According to HSE06+D3, Hf$_{4}$SnS$_{9}$Se (P3m1) (at 4 GPa) has a computed bandgap of 1.05 eV.

At the PBEsol+DMFT level, MgCrFe$_{2}$B$_{4}$ (Pmmm) shows a computed bandgap of 0.00 eV.

According to WC, GeC (R3m) has a computed bandgap of 1.85 eV.

At the HSE06 level, Sc5CuSe6S2 (R3m) (+0.5% biaxial strain in the (0001) plane) shows a computed bandgap of 1.98 eV.

At the SCAN0 level, CsHgInF$_{6}$ (P312) shows a computed bandgap of 6.04 eV.

At the r2SCANh level, C$_{16}$H$_{8}$N$_{2}$ (P$\bar{1}$) (at 0.5 GPa) shows a computed bandgap of 2.08 eV.

According to GGA-PBEsol, MnZn$_{2}$WO$_{6}$ (P1) (spins 120° spiral) has a computed bandgap of 0.83 eV.

According to HSE12s, Sr$_{2}$PtCoSi$_{2}$ (P$\bar{4}$m2) has a computed bandgap of 0.00 eV.

According to AK13, C30H12O4 (P-1) (at 2 GPa) has a computed bandgap of 1.44 eV. Experiment gives C30H12O4 (P-1) an optical gap of 2.2 eV (film, UV-vis absorption onset).

At the PBEsol+DMFT level, C$_{12}$H$_{11}$Cl$_{3}$CoN$_{6}$ (P$\bar{1}$) shows a computed bandgap of 2.42 eV.

According to B3PW91, InGa$_{4}$AlP$_{6}$ (Pmm2) (+1% uniaxial strain along [001]) has a computed bandgap of 2.63 eV.

According to LDA, Ac2O3 (P-3m1) (-1% biaxial strain in the (0001) plane) has a computed bandgap of 3.36 eV.